First-principles data

vdW-DF-C09 run on MgZn2S2Se [P3m1] finished: energy of formation = -0.98 eV per atom
PBE run on cubic perovskite NbO3Sr finished: volume = 13.4 Å³ per atom [experiment: NbO3Sr (Pnma): volume = 13.07 Å³/atom (diffraction)]
PBEsol run on Co2Fe [R3m], +3% biaxial strain in the (10-10) plane finished: net moment = 1.93 μB per atom
PBEsol run on nickeline (NiAs) [P63/mmc], +2% biaxial strain in the (10-10) plane finished: volume = 14.1 Å³ per atom [experiment: unstrained NiAs (P63/mmc): volume = 14.07 Å³/atom (diffraction)]
PET-OMat-S (machine-learned potential) run on antiperovskite AlCSc3 [Pm-3m] finished: energy of formation = -0.62 eV per atom
PET-OMat-S (machine-learned potential) run on GaSiZn2 [Fm-3m], at 12 GPa finished: volume = 14.6 Å³ per atom
PW91 run on Cu2O [Pn-3m] finished: computed band gap = 0.61 eV [experiment: band gap = 2.0 eV (0 K)]
PBEsol run on GaInPSb [R3m], +1.6% uniaxial strain along [0001], other dimensions held finished: lowest optical phonon at the zone centre (negative if imaginary) = 49.11 cm⁻¹
PBE run on Pb2Pt3STe [R3m] finished: lattice constant a = 6.310 Å, lattice constant c = 14.51 Å, density = 11.54 g/cm³, mean distance to the nearest neighbour = 2.563 Å, shortest distance from S to its first shell of neighbours = 2.330 Å, longest distance from S to its first shell of neighbours = 2.330 Å
PBE+U run on Co4Pb2O9F2 [C2/m] finished: net moment = 0.58 μB per atom
PBEsol run on Ga3InN4 [P-4m2] finished: lowest optical phonon at the zone centre (negative if imaginary) = 106.3 cm⁻¹
r2SCAN+rVV10 run on In2SSe [P-6m2] finished: computed band gap = 0.93 eV
PBE run on AlGaO3 [R3c] finished: hole mass (harmonic mean over directions) = 1.528 m_e
PBE run on O8Ta3W [P2/m] finished: density of states within about 0.4 eV of the Fermi level = 0.389 states/eV per atom
r2SCAN+rVV10 run on FeO3Sb [R3c] (remark: not the ground state) finished: net moment = 1.00 μB per atom
PET-OMat-S (machine-learned potential) run on CoSi2V [P4/mmm] finished: shear modulus (Hill average) = 37.17 GPa, Young's modulus (Hill average) = 104.4 GPa, Poisson's ratio (Hill average) = 0.404, longitudinal speed of sound in a polycrystal = 6.294 km/s, transverse speed of sound in a polycrystal = 2.525 km/s, elastic Debye temperature = 373.8 K
PBE run on Fe3Si [Fm-3m] finished: bulk modulus = 215 GPa
AM05 run on Na2TaNbO6 [Fm-3m] finished: computed smallest direct gap = 1.925 eV
PET-OMat-S (machine-learned potential) run on AgRuTiW [P4mm] (remark: without LO-TO splitting) finished: top optical phonon = 254 cm⁻¹
r2SCAN+D3(BJ) run on CsInSe3 [P2_1/c] finished: computed band gap = 1.79 eV
r2SCAN run on CsKMgSe2 [P-4m2], on the lattice of CsKMgTe2 (remark: doubtful) finished: hole mass (harmonic mean over directions) = 2.062 m_e
LDA run on P2S6Zr [Fdd2], +2.4% biaxial strain in the (100) plane finished: computed smallest direct gap = 1.946 eV
PBE run on Ge2HfO8Zr [P-4m2] finished: volume = 10.9 Å³ per atom
PBEsol run on PbLaAl2O6 [R32] finished: volume = 10.8 Å³ per atom
PBEsol run on monoclinic aluminum orthoniobate [C2/m], +1% uniaxial strain along [001], other dimensions held finished: mean distance to the nearest neighbour = 1.868 Å, shortest distance from O to its first shell of neighbours = 1.799 Å, longest distance from O to its first shell of neighbours = 2.189 Å
r2SCAN run on Li3S4V [P-43m] finished: bulk modulus = 13 GPa
PBEsol run on Fe3Na3NiO8 [R-3m], +0.8% biaxial strain in the (0001) plane (remark: doubtful) finished: lattice constant a = 5.740 Å, lattice constant c = 15.82 Å, density = 4.670 g/cm³, mean distance to the nearest neighbour = 1.999 Å, shortest distance from Fe to its first shell of neighbours = 1.911 Å, longest distance from Fe to its first shell of neighbours = 1.941 Å
MACE-MPA-0 (machine-learned potential) run on BaCaO6Sn2 [Imm2] (remark: without LO-TO splitting) finished: top optical phonon = 690 cm⁻¹
MACE-MPA-0 (machine-learned potential) run on CeLi2Se4Y [C2/m] finished: energy of formation = -1.65 eV per atom
PBEsol run on Ge2NbSi2Ti3 [Pmmm], at 8 GPa finished: volume = 14.4 Å³ per atom
PBE0@PBE run on CaLa2O6Sn [R-3], at 3 GPa finished: computed smallest direct gap = 7.332 eV
GFN1-xTB (tight binding) run on Cu7Zn [P2/m] finished: volume = 14.7 Å³ per atom